Computed values

1. ordered Pb2SnS0.5Te2.5 in P3m1, No. 156: HSE06 calculated energy band gap 0.62 eV
2. CsHgN3O6 in R3: HSE06 (remark: doubtful: two programs disagree under PBEsol) calculated energy band gap 2.52 eV
3. ScPt2Ga in Cmcm, No. 63: HSE06 (remark: doubtful: it includes the strain energy of another functional's geometry) formation energy per atom -1.20 eV/atom
4. TaMoCr2C2 in Pm, No. 6: LDA volume per atom 11.1 Å³/atom
5. cadmium metaborate in I4/m, No. 87, uniaxial strain ∥ [001]: -3.6%, transverse dimensions constant: MACE-MPA-0 (machine-learned potential) strain energy per atom 12.80 meV/atom, σ (uniaxial, tension positive) -10.21 GPa
6. ordered Cs0.5Rb0.5BrCl2 in R-3m, No. 166: r2SCAN electron band mass 1.17 m₀
7. Pt3Ni2CuAl6 in Cmmm, No. 65, -1.5% isotropic strain within the (001) plane: AM05 density of states N(E) averaged over approximately EF ± 0.4 eV 0.363 states/eV per atom
8. VPtS3Se in P3m1, No. 156, in the ferromagnetic phase: r2SCAN+D3(BJ) volume per atom 19.1 Å³/atom
9. Bi5As4Te in Immm, No. 71, at a pressure of 3 GPa: r2SCAN volume per atom 27.1 Å³/atom
10. dilanthanum tritelluride in Fddd, No. 70: optB88-vdW (remark: doubtful: it includes the strain energy of another functional's geometry) formation energy per atom -1.55 eV/atom [measured: La2Te3 (I-43d): formation enthalpy -187.5 kcal/mol (298 K)]
11. Ba2RuHgN in P4/mmm, No. 123: HSE06 volume per atom 25.8 Å³/atom
12. RbAmO2F2 in R-3m, No. 166, +0.75% isotropic strain within the (11-20) plane: PBEsol volume per atom 17.2 Å³/atom
13. ordered PbS0.2Se0.4Te0.4 in R-3m, No. 166, R-3m ordering, 14% unlike pairs: PBEsol volume per atom 29.7 Å³/atom
14. magnesium metaniobate in P-31m, No. 162: SevenNet-l3i5 (machine-learned potential) volume per atom 12.2 Å³/atom [measured: MgNb2O6 (Pbcn): volume 11.31 Å³/atom (diffraction)]
15. silver gallium ditelluride in F-43m, No. 216: PET-OMAD-S (machine-learned potential) volume per atom 30.6 Å³/atom [measured: AgGaTe2 (I-42d): volume 29.51 Å³/atom (diffraction)]
16. triple perovskite barium nickel niobate: LDA+U maximum local spin moment 1.713 Bohr magnetons [measured: ordered moment 1.81 μB (for Ni, 2 K, neutron powder diffraction)]
17. B2 PdAl in Pm-3m, +1.6% biaxial strain in the (001) plane, other dimensions held: HSE06 calculated energy band gap 0.00 eV
18. FePdS2 in P-6m2, No. 187: BEEF-vdW density of states N(E) averaged over approximately EF ± 0.2 eV 0.742 states/eV per atom, average vF 2.773 10⁵ m/s, spin polarization around the Fermi energy 2.34 %, maximum local spin moment 2.009 Bohr magnetons
19. Mg2Ge in Pnma, +0.8% biaxial strain in the (001) plane: HSE06 density of states N(E) averaged over approximately EF ± 0.4 eV 0.127 states/eV per atom
20. C16H10ZnN4O2 in P-1, No. 2, at a pressure of 1 GPa: vdW-DF3-opt2 (remark: doubtful) electron band mass 6.29 m₀
21. ordered CdPbS0.5SeTe0.5 in Amm2, No. 38: HSE06 (remark: doubtful: it includes the strain energy of another functional's geometry) formation energy per atom -0.48 eV/atom
22. LaLuSe3 in Pnma, No. 62: HSE06 mass per unit volume 6.631 g cm⁻³, average nearest-neighbor distance ⟨dNN⟩ 2.812 Å, length of lattice vector a 7.675 Å, lattice parameter b 10.32 Å, lattice parameter c 6.968 Å, avg. 1NN shell distance (Se site) 2.874 Å
23. Pt3Ni4 in C2/m, No. 12: mBEEF density of states N(E) averaged over approximately EF ± 0.2 eV 0.906 states/eV per atom, spin polarization around the Fermi energy -64.25 %, maximum local spin moment 0.934 Bohr magnetons
24. Fe14AlPb in Cmmm: r2SCAN density of states N(E) averaged over approximately EF ± 0.4 eV 0.623 states/eV per atom, spin polarization around the Fermi energy -49.06 %, Voigt–Reuss–Hill shear modulus 50.19 GPa, Young's modulus E in the Hill approximation 135.3 GPa, maximum local spin moment 2.928 Bohr magnetons, polycrystalline Poisson's ratio ν (Hill average) 0.348